DFT results

r2SCAN predicts that MgCdZnF6 (space group P42nm) has a bulk modulus B of 103 GPa. r2SCAN predicts that Mn2Fe7Si3 (space group P-1) has a magnetic moment of 1.89 μ_B/atom. r2SCAN predicts that h-indium manganite (space group P63cm, no. 185) has a maximum local moment m_max of 3.17 Bohr magnetons, a saturation magnetic polarisation Js of 0.27 T and an energy of the lowest non-ferromagnetic order relative to the ferromagnetic state of -72 meV per magnetic atom. In the lab, MnInO3 (P63cm) shows an ordered moment of 3.25 μB (hexagonal manganite, for Mn, 1.5 K, neutron powder diffraction). r2SCAN+rVV10 gives the (001) facet of Zr6VBr11 (space group P-1, no. 2) a surface energy per unit area of 0.19 J m-2. r2SCAN+rVV10 gives the (010) facet of InGaN2 (space group Pna21, no. 33) a surface energy per unit area of 1.90 J m-2. HSE06 predicts that Bi4Ga2O9 (space group P21/c, no. 14) (carriers: electrons) has a minimum eigenvalue of the electron effective mass tensor at the HSE06 level of 0.98 m_e, a HSE06 conduction-band effective mass in the heavy-mass direction of 3.09 m_e, an assured DOS mass md* for electrons from HSE06 of 1.38 m_e, an electron complexity factor (HSE06) of 1.6, an assured Nv*K* for electrons (HSE06) of 0.6 and a minimum vertical separation between the two lowest conduction bands near the CBM (HSE06) of 0.10 eV. r2SCAN predicts that Y2Pd (space group Pnma, no. 62) has a bulk modulus B of 64 GPa. r2SCAN gives Ti2TaC2N (space group P63/mmc, no. 194) a smallest principal plasma frequency of 1.84 eV, a max. eigenvalue of the ωp tensor of 2.58 eV, a plasma energy along the a direction of 2.58 eV, an ωp,b of 2.58 eV, a plasma energy along the c direction of 1.84 eV and an rms electron velocity at the Fermi level of 3.95 10⁵ m/s. r2SCAN gives the (010) facet of Cu2GaS3 (space group Cc, no. 9) (remark: on the CuGaS2 side of (010), with the saddle 0.16 eV below the gas) an activation barrier Ea for dissociative adsorption of H2O(g) calculated with the r2SCAN functional of 0.00 eV. r2SCAN predicts that Co4Ga (space group P-1, no. 2) has a calculated VBM–CBM gap of 0.00 eV. r2SCAN+rVV10 predicts that SnGeSbTe (space group R-3m, no. 166) has a formation enthalpy of -0.04 eV atom⁻¹. r2SCAN gives PrRuGe (space group P4/nmm) (remark: 4f moments left out) a magnetic moment of 0.00 μ_B/atom. r2SCAN gives MgGa2GeN4 (space group I-42m, no. 121) a formation enthalpy of -0.67 eV atom⁻¹. r2SCAN gives cubic perovskite rubidium magnesium trifluoride (space group Pm-3m, no. 221) a rigidity modulus of 50 GPa and a Young modulus of 122 GPa. RPA on RPBE's orbitals, for r2SCAN's lowest face gives ZrGaAl2 (space group I4/mmm, no. 139) a RPA surface energy of 1.65 J m-2. derived from HSE06, and from the study of self-trapping (r2SCAN, with the carrier's self-interaction removed) predicts that Rb4Ba4TiNb2WO15(O2) (space group P1, no. 1) has a calculated band gap Eg less the depth of the STH state of 2.26 eV. r2SCAN+rVV10 predicts that the (111) surface of In8As7NS32 (space group P-4) (remark: may be polar) has a surface energy per unit area of 0.43 J m-2. HSE06 predicts that La3ZnGaS7 (space group P63) has a calculated direct band gap of 3.35 eV and a calculated band-gap energy (incl. SOC) of 3.12 eV. HSE06 predicts that zinc aluminate spinel has a calculated VBM–CBM gap of 6.05 eV. r2SCAN gives CeTh3O8 (space group Pm-3m, no. 221) a rigidity modulus of 88 GPa and a Young modulus of 229 GPa. r2SCAN predicts that the (10-11) facet of Eu2Pd3Ag14 (space group R-3m, no. 166) has a surface energy per unit area of 0.98 J m-2. HSE06 gives Sr16Ge3As2Te7 (space group P1, no. 1) a calculated direct band gap of 1.63 eV and a calculated band-gap energy (incl. SOC) of 1.51 eV. Boltzmann transport with scattering in proportion to the density of states (r2SCAN's bands fitted to HSE06's, with spin-orbit coupling) predicts that NbPtAl (space group F-43m, no. 216) (temperature: 300, bands: hse06, doping: 20) has a Seebeck coefficient α with DOS-proportional scattering at an n-type carrier density of 10²⁰ cm⁻³ and 300 K of -24 μV/K and a Seebeck coefficient α at room temperature for 10²⁰ cm⁻³ hole doping with relaxation time τ ∝ 1/DOS of 7 μV/K. HSE06 gives PZT 75/25 (space group I4mm, no. 107) a calculated band-gap energy (incl. SOC) of 3.01 eV, a theoretical density of 7.87 g/cm³ and an energy relative to competing phases of 48 meV atom⁻¹.